Simulation summary

CdGe3S4 (R3m)
functional: MACE-MPA-0 (machine-learned potential)
remark: doubtful: the cell and its end members may not have kept one structure
ΔE$_{mix}$ vs. R3m GeS and R3m CdS: -9.394 meV atom⁻¹

yttrium monophosphide (Fm$\bar{3}$m, no. 225)
functional: r2SCAN
cell volume per atom: 22.9 A^3/atom
observed: volume 22.57 Å³/atom (diffraction)

(11$\bar{2}$0)-oriented Cd$_2$HgS$_2$Se surface (P3m1, no. 156), film thickness 6.4 Å
functional: GLLB-SC
calculated lowest direct bandgap: 2.473 eV

KMnBi (P4/nmm, no. 129)
functional: r2SCAN
calculated largest energy gap near the Fermi level: 0.924 eV
calculated ε(lowest unoccupied) − ε(highest occupied): 0.924 eV

(001)-oriented diiron silicide surface (I4/mmm, no. 139), film thickness 17.6 Å
functional: r2SCAN
total magnetic moment per atom: 1.27 μB per atom

SnGeO4 (Cmmm), (010) surface, 9.8 Å film
functional: PBE0@PBE
calculated electronic band gap: 3.16 eV

hexagonal NiSe (P63/mmc), (10-10) surface, 15.8 Å film
functional: PBEsol
work function: 5.08 eV

LaFeSi (P4/nmm, no. 129), neutral silicon-site vacancy, 24-atom simulation cell, with respect to the elemental phases
functional: PBE
remark: doubtful: it includes the strain energy of another functional's geometry
ΔE$_f$: 3.79 eV

Si$_4$C$_3$Ge (P$\bar{4}$3m, no. 215), neutral carbon-site vacancy, calculated in a cell of 64 atoms
functional: r2SCAN
remark: doubtful
DOS near E$_F$ (about ±0.4 eV): 0.056 states/eV per atom

ordered Si$_{0.375}$Ge$_{0.625}$ (P$\bar{4}$3m, no. 215)
functional: HSE06
calculated electronic band gap: 1.03 eV

(010)-oriented CoNiGe$_2$ surface (Pmc2$_1$, no. 26), film thickness 17.6 Å
functional: PBEsol
work function: 4.49 eV

Ta$_2$Nb$_2$C$_3$ (R3m, no. 160)
functional: WC
DOS near E$_F$ (about ±0.4 eV): 0.382 states/eV per atom

ScInN2 (R-3m), (10-10) surface, 3.8 Å film
functional: PBEsol
conduction band minimum below the vacuum level: 4.02 eV

BaSi (Cmcm), (100) surface, 9.9 Å film
functional: PBE
DOS near E$_F$ (about ±0.2 eV): 0.729 states/eV per atom

(001)-oriented rock-salt hafnium monocarbide surface (Fm$\bar{3}$m, no. 225), film thickness 14.0 Å
functional: PBE
DOS near E$_F$ (about ±0.2 eV): 0.147 states/eV per atom

(110)-oriented manganese(II) pyrovanadate surface (C2/m, no. 12), film thickness 5.0 Å
functional: PBE+U
total magnetic moment per atom: 0.91 μB per atom